Computed values

Sb2SiO5 (C2/c) by DFT-r2SCAN => electronic dielectric constant 3.44, lowest optical phonon frequency at Γ 25 cm^-1, highest phonon frequency at Γ with the non-analytical term correction 1100 cm^-1, mean polar phonon frequency 65 cm^-1
CaMg2Sb2 (No. 164) by DFT-r2SCAN => density ρ 3.89 g cm⁻³, decomposition energy (negative if stable) -97 meV/atom, crystal binding energy relative to isolated atoms 3.01 eV atom⁻¹ [lab value: density 3.95 g/cm³ (Al2CaSi2 type, direct density measurement)]
KSn4(PO4)3 (F-43c) by r²SCAN+rVV10 => V/N 16.1 Å3/atom [lab value: KSn4(PO4)3 (R3c): volume 16.74 Å³/atom (293 K, diffraction)]
calcite-type InBO3 by DFT-r2SCAN => V/N 10.5 Å3/atom [lab value: volume 10.36 Å³/atom (296 K, diffraction)]
Na6LiP5O16 (No. 9) by r²SCAN+rVV10 => calculated E_gap 5.09 eV
BaB2O4 (C2) by r²SCAN+rVV10 => V/N 13.8 Å3/atom [lab value: BaB2O4 (R3c): volume 13.73 Å³/atom (293 K, diffraction)]
Na3TeF (No. 221) by the Bethe-Salpeter equation (on r²SCAN's bands) => Eb^BSE (lowest singlet exciton) 0.307 eV, energy of the first bright exciton relative to the lowest singlet exciton 0.000 meV, total oscillator strength of the lowest bright exciton 5.46 per nm³, oscillator strength f of the lowest-energy bright exciton, maximized over light polarization 5.5 per nm³
LiGaTeCl2 (No. 31) by a fit to the RPA's screening (on r²SCAN's bands) => inverse screening radius 1.15 Å⁻¹